Compound, Space group, System, Functional, Remark, Calculated electronic band gap [eV], expt.
tetragonal SrCuZn, P4/nmm, -, r2SCAN, -, 0.0, -
CrCoPt2, P4/mmm, -, PBEsol+DMFT, -, 0.0, -
wurtzite beryllium monoxide, -, -, HSE06, -, 9.6, band gap = 10.6 eV (wurtzite)
monoclinic aluminum orthoniobate, C2/m, +1% biaxial strain in the (001) plane, SOGGA, -, 3.5, -
rhombohedral RaIn2Br6, R3, -, B1WC, -, 3.5, -
hexagonal ScCo3B2, P6/mmm, +2% uniaxial strain along [11-20], PBEsol, -, 0.0, -
AgTlGeBr6, P312, -, DD-RSH-CAM, -, 2.3, -
Al3NPAs, P3m1, +2% uniaxial strain along [1-100], CAM-B3LYP, -, 2.9, -
trigonal InGa2AlAs4, P3m1, -, r2SCAN, -, 0.7, -
tetragonal MoPt4, I4/m, -, r2SCAN, -, 0.0, -
VRuCoSi3, R3m, "+2% biaxial strain in the (0001) plane, other dimensions held", HSE06, -, 0.0, -
orthorhombic SnSTe, I2_12_12_1, -, PBEsol+D3, doubtful: it relaxed to a cell whose proportions differ from the given one's by over 8%, 0.4, -
alpha-cristobalite-like carbon dioxide, -, -, PBEsol, -, 6.5, -
cubic ZrNiCu4, F-43m, on the lattice of ZrAuCu4, HISS, -, 0.0, -
CdZn3Se3Te, P3m1, -, WC, -, 0.3, -
α-quartz silicon(IV) oxide, -, -, HSE06, -, 7.8, "band gap = 9.0 eV (quartz, approximate)"
orthorhombic Ti3Al5, Pmm2, -, HSE06, -, 0.0, -
monoclinic TaNbAs4, Cm, -1.5% uniaxial strain along [001], HISS+SOC, -, 0.0, -
cubic double perovskite strontium aluminum tantalate, -, at 5 GPa, DD-PBE0, -, 5.8, -
monoclinic ScInAl2N4, P2/m, -, optB88-vdW, -, 1.9, -
MgSi2, R-3m, on the lattice of MgGe2, HSE06, -, 0.0, -
Mn5S2Te3, R3m, -, HSE06, not the ground state, 1.0, -
MgGa5O8, F-43m, -, HSE06, -, 0.0, -
orthorhombic LaReSi2, Cmcm, on the lattice of LaMnSi2, PBEsol, -, 0.0, -
cubic VFeCoAl, F-43m, -, optB88-vdW+SOC, -, 0.0, -
tetragonal La6MnZnN2, I4/mmm, +2.4% biaxial strain in the (110) plane, HSE06, -, 0.0, -
PdTeSe, P21/m, -, r2SCAN, -, 0.0, -
tetragonal SrMgPdGe2, I-4m2, +3% shear strain between [100] and [001], r2SCAN, -, 0.0, -
KHCl2, I4/mcm, on the lattice of KHBr2, HISS, -, 7.0, -
orthorhombic RbKPdBr4, Pmmm, at 3 GPa, vdW-DF2, -, 0.7, -
rhombohedral BeZnTe2, R3m, +1.5% biaxial strain in the (0001) plane, HSE06, -, 2.8, -
monoclinic InGaSTe, Pm, -, TASK, -, 1.4, -